Computed values

| Compound | Space group | System | Theory | Calculated minimum direct band gap [eV] | observed |
|---|---|---|---|---|---|
| ordered Ge0.5Si0.5O2 | C2 | in the unit cell of SnSiO4 | HSE06@PBE | 5.694 | - |
| ZnCdMg4As4 | Pm | (100)-plane biaxial strain: -1.5% | HSE06@PBE | 1.039 | - |
| rutile GeO2 | P42/mnm | - | HSE06@PBE | 2.965 | band gap = 4.68 eV (rutile) |
| BiAlO3 | R-3 | (0001)-plane biaxial strain: -1.2% | HSE06@PBE | 4.516 | - |
| cubic ZrBaO3 | - | - | optB88-vdW | 3.401 | smallest direct gap = 5.3 eV (cubic perovskite, Γ-Γ) |
| ordered GaSe0.5S0.5 | P63mc | +1% uniaxial deformation along [1-100] | PBEsol+D3 | 1.060 | - |
| cubic ZrPbO3 | - | starting from the Pm-3m structure | LDA | 2.353 | - |
| BaPbTi2O6 | Fm-3m | - | PBEsol | 1.821 | - |
| MoWSTe3 | P3m1 | +2% uniaxial deformation along [11-20] | LDA | 0.688 | - |
| MoW3Se7Te | P3m1 | - | LDA | 1.006 | - |
| Ca5OTe4 | I4/mmm | - | PBE+D3 | 1.228 | - |
| Mg2Zn3O5 | Imm2 | - | r2SCAN | 2.126 | Zn0.6Mg0.4O (alloy, wurtzite, P63mc): optical gap = 4.35 eV (film, 298 K, direct-gap plot, excitonic edge, barrier layer, optical transmittance) |
| NaGe2N3 | Cmc21 | -2.25% uniaxial deformation along [010] | optB88-vdW | 2.594 | - |
| InGa2N3 | P63mc | - | HSE06 | 1.559 | - |
| TiK2Cl6 | Fm-3m | in the unit cell of Rb2TiCl6 | HSE06 | 3.540 | - |
| CdBeSeTe | P3m1 | - | HSE06@PBE | 1.014 | - |
| Ga4TeSeS2 | P3m1 | - | optB88-vdW | 0.299 | - |
| LuYCl6 | C2 | -0.5% uniaxial deformation along [100] | PBE0 | 6.891 | - |
| ZnCdGeO4 | Imma | (010)-plane biaxial strain: +1.5% | mBJ | 2.756 | - |
| TiZr2Pb3O9 | Amm2 | (001) biaxial strain, ε∥ = -1.5%, ε⊥ = 0 | vdW-DF-cx | 2.854 | - |
| rocksalt KCl | Fm-3m | - | GW (G0W0@PBE) | 8.140 | band gap = 8.5 eV |
| GaInCu2S4 | I-4 | - | PBE0 | 2.357 | - |
| Ca5As3H | P63/mcm | (0001)-plane biaxial strain: -1% | B3LYP | 1.677 | - |
| geikielite (MgTiO3) | R-3 | at 10 GPa | GW (G0W0@PBE) | 5.855 | MgTiO3 (R-3) at ambient pressure: band gap = 3.7 eV (298 K) |